DFT results

Calculations on GaAlAs2 (P3m1, #156) (at p = 2 GPa) with PBE yield a directional harmonic mean hole mass ⟨1/m_h*⟩⁻¹ of 0.168 m₀. Calculations on titanium(IV) oxide (anatase) with PBE (remark: without LO-TO splitting) yield an ω_max(Γ) of 601 cm-1. Measurements on it find a highest zone-centre phonon of 639 cm⁻¹ (anatase, powder, Raman). With LAK, we obtain for PtAl2 (P4/mmm) a calculated VBM–CBM gap of 0.00 eV. In experiments on PtAl2 (Fm-3m), the band gap is 0 eV (a metal, no gap). With PET-OMAD-S (machine-learned potential), we obtain for Sn4GeS3Te2 (R3m, #160) ((0001) in-plane biaxial strain of -1%) a mean atomic volume of 25.1 Å³/atom. With PBE, we obtain for CdCuGe2O6 (R3) a magnetic moment of 0.10 μB per atom. Calculations on dizirconium carbide (Zr2C) (R-3m, #166) with r2SCAN yield a mean atomic volume of 17.3 Å³/atom. Calculations on SnSi7 (P-43m, #215) with GW (G₀W₀@PBEsol) yield a calculated VBM–CBM gap of 0.61 eV. Calculations on sodium hexafluorogallate (Na3GaF6) (Fm-3m, #225) with r2SCAN yield a mean atomic volume of 12.9 Å³/atom. With PBE+D3(BJ), we obtain for BiSbSeTe2 (P1) (+2.25% shear strain between [100] and [001]) (remark: doubtful: it relaxed to a cell whose proportions differ from the given one's by over 8%) a strain energy of 1.935 meV per atom and a shearing stress (τ) of 0.860 GPa. With SevenNet-0 (machine-learned potential), we obtain for MoFeB (Fmmm, #69) ((001) in-plane biaxial strain of +2%) a strain energy of 7.599 meV per atom and an average in-plane normal stress (+ tensile, − compressive) of 5.382 GPa. Calculations on Al2BP3 (C222_1, #20) (ordered variant in C2) with PBE+D3(BJ) (remark: doubtful: it includes the strain energy of another functional's geometry) yield an energy difference ΔE with respect to the I-4m2 ordered configuration of -81.40 meV per atom. Calculations on MgZnSSe (P3m1, #156) ((0001) in-plane biaxial strain of -1.5%) with PBE yield an ε_zz (z normal to the (0001) plane) of 1.027 %. Calculations on HgB2CGe (Pmn2_1, #31) with PET-OMat-S (machine-learned potential) yield a lowest optical-branch frequency at the BZ center (negative for an imaginary mode) of 45.81 cm-1. Calculations on TiMoNb3Ru5 (Pm, #6) (+2% [100] uniaxial strain) with PBE yield a mean density of states in a window of roughly ±0.2 eV centred on E_F of 0.725 states/eV per atom, a strain energy of 4.471 meV per atom and a longitudinal stress in uniaxial tension (+) or compression (−) of 4.477 GPa. With PBEsol, we obtain for Al2PAs (P3m1, #156) (+1.2% shear deformation between [0001] and [1-100]) (remark: doubtful) an average electron effective mass of 0.36 m₀. Calculations on CSi7 (P-4m2) with r2SCAN yield a D_calc of 2.495 g/cm^3, a mean nearest-neighbour (NN) spacing of 2.217 angstrom, an a of 3.649 angstrom, a unit-cell edge length c of 10.43 angstrom and a mean C-site bond distance (CN = 4) of 2.076 angstrom.